Compound, Space group, System, experiment, Theory, Volume [Å³/atom]
galena (PbS), Fm-3m, at 3 GPa, "PbS (Fm-3m) at ambient pressure: volume = 25.91 Å³/atom (150 K, diffraction)", PBE, 26
SbNbCl8, "C2/m, monoclinic", -, -, PBE+D3(BJ), 27
beta-mercury(I) molybdate, -, +2.4% strain applied along the [001] axis, -, rev-vdW-DF2, 18
Sr4Mn6MoO16, "I-43m, cubic", -, -, PBE+U, 18
Ge2ZrTiO6, "I4mm, tetragonal", -, -, PBE, 14
Sn2GeSi, "Pm, monoclinic", -3% strain applied along the [001] axis, -, LDA, 27
rhombohedral potassium metaniobate, -, -, KNbO3 (P4mm): volume = 12.98 Å³/atom (diffraction), PET-MAD-S 1.6 (machine-learned potential), 13
Sc2GaAlO6, "P-6m2, hexagonal", -2.25% strain applied along the [1-100] axis, -, r2SCAN, 11
La2Ag2Hf3O10, I4/mmm, -, -, LDA, 14
marcasite-type ruthenium diarsenide, -, +1% strain applied along the [010] axis, unstrained RuAs2 (Pnnm): volume = 16.61 Å³/atom (diffraction), PBEsol, 17
KTiOTe, "Pmm2, orthorhombic", +1% (010) biaxial strain, -, PBE, 28
cubic perovskite SrFeO3, Pm-3m, -, -, r2SCAN, 11